{"compound": "CoSi₂Zr₂", "space_group": "C2/m, monoclinic", "system": "+0.8% uniaxial strain along [010]", "method": "MS-PBEl", "density of states N(E) averaged over approximately EF ± 0.2 eV [states/eV per atom]": 0.686}
{"compound": "ilmenite-type GeO₃Zn", "system": "+2.4% biaxial strain in the (0001) plane, other dimensions held", "method": "HSE06+BSE", "n at 589 nm including e–h interaction": 2.047}
{"compound": "inverse Heusler CoFe₂Ga", "method": "WC", "density of states N(E) averaged over approximately EF ± 0.2 eV [states/eV per atom]": 0.875, "Fermi-surface average of vF [10⁵ m/s]": 2.855, "spin polarization around the Fermi energy [%]": -41.20, "maximum atom-resolved spin moment [μB]": 2.555}
{"compound": "CaZn2O3", "space_group": "P63mc", "method": "r2SCAN meta-GGA", "formation energy from the elements [eV atom⁻¹]": -2.01}
{"compound": "CsLiMgTe2", "space_group": "I-4m2", "method": "DFT (PBEsol)", "B0 [GPa]": 20}
{"compound": "O₁₂Sc₆W", "space_group": "R-3, rhombohedral", "experimental value": "a = 9.326, c = 8.826 Å (diffraction)", "method": "r2SCAN meta-GGA", "cell length a [Å]": 9.241, "unit cell dimension c [Å]": 8.728, "D_calc [g cm⁻³]": 4.982, "average nearest-neighbor distance [Å]": 1.993}
{"compound": "Cs₄P₂Zn", "space_group": "R-3m, rhombohedral", "system": "+1.6% biaxial strain in the (0001) plane, other dimensions held", "method": "HISS+SOC", "computed band gap [eV]": 1.61}
{"compound": "LuN₂OTa", "space_group": "Ima2, orthorhombic", "method": "DFT (PBEsol)", "transverse sound velocity vt of the polycrystalline aggregate [km/s]": 3.123, "Debye temperature ΘD from the average sound velocity [K]": 453.7}